First-principles data

As measured, ZnTe (F-43m) has a volume of 28.22 Å³/atom (diffraction). Within DFT-PBEsol, ZnTe [P63mc] (started as P63mc (form 1)) is found to have a V/N of 28 Å³ per atom.
lithium gallium chloride (LiGaCl4) [I-4] (at 0.5 GPa) was studied in DFT-PBEsol (remark: doubtful: two programs disagree under PBEsol), where its V/N equals 25 Å³ per atom.
Within DFT-HSE06, ordered Zr0.5Ti0.5Ag4 [C2/m] is found to have a V/N of 18 Å³ per atom.
yttrium nitride (Y5N) [R-3m] (ε_[1-100] = -0.75%, uniaxial) was studied in DFT-HSE06, where its V/N equals 27 Å³ per atom.
Within PET-MAD-S 1.6 (machine-learned potential), Ga3In3PSb5 [Pmm2] ((001) in-plane biaxial strain of -3.6%) is found to have a V/N of 24 Å³ per atom.
Within DFT-HSE06, Sc4RuCo intermetallic [I422] (at 8 GPa) is found to have a V/N of 18 Å³ per atom.
Within rev-vdW-DF2, SiBi4Te7 [P-3m1] (-0.75% biaxial strain in the (0001) plane) is found to have a V/N of 33 Å³ per atom.
AgCuSiSSe2 [P2_1] was studied in PET-MAD-S 1.6+D3(BJ) (machine-learned potential), where its V/N equals 21 Å³ per atom.
In2MgSiN4 [I-42m] was studied in DFT-r2SCAN, where its V/N equals 13 Å³ per atom.
Within DFT-HSE06, Ta6W5Nb intermetallic [Immm] ((001) in-plane biaxial strain of -0.5%) is found to have a V/N of 17 Å³ per atom.
Within DFT-PBEsol, lanthanum lutetium aluminum oxide (LaLuAl2O6) [P4/mmm] (at 6 GPa) is found to have a V/N of 10 Å³ per atom.
Hg2ZnSSe2 [P3m1] was studied in DFT (LDA), where its V/N equals 20 Å³ per atom.
As measured, IrV3 (Pm-3n) has a volume of 13.70 Å³/atom (diffraction). Within DFT-PBEsol, A15 IrV3 is found to have a V/N of 13 Å³ per atom.
Zn5CdSSe5 [P3m1] (ε_[11-20] = -2.4%, uniaxial) was studied in Stillinger-Weber (force field), where its V/N equals 23 Å³ per atom.
Sc4SbS3 [Pmm2] was studied in DFT-r2SCAN, where its V/N equals 20 Å³ per atom.
GaSeF [C2/m] was studied in r2SCAN+D3(BJ), where its V/N equals 19 Å³ per atom.
Within DFT-r2SCAN, RbNiO6I [P312] (at 3 GPa) is found to have a V/N of 15 Å³ per atom.
Within DFT-r2SCAN, Heusler Au2MnIn is found to have a V/N of 18 Å³ per atom.
Zn3Ga2Se6 [R3] (-2% biaxial strain in the (10-10) plane) was studied in DFT-r2SCAN, where its V/N equals 23 Å³ per atom.
CoAuCu3In intermetallic [P3m1] was studied in DFT-HSE06, where its V/N equals 15 Å³ per atom.
ordered GaAs0.375Sb0.625 [R3m] was studied in DFT-r2SCAN, where its V/N equals 27 Å³ per atom.
Within r2SCAN+rVV10, SrCaZr3O8 [Cm] is found to have a V/N of 15 Å³ per atom.
cesium chromium selenide (CsCrSe2) [R-3m] was studied in WC, where its V/N equals 25 Å³ per atom.
magnesium niobium oxide (Mg3Nb2O8) [C2/m] (ε_[100] = -1%, uniaxial) was studied in MACE-MPA-0+D3(BJ) (machine-learned potential), where its V/N equals 12 Å³ per atom.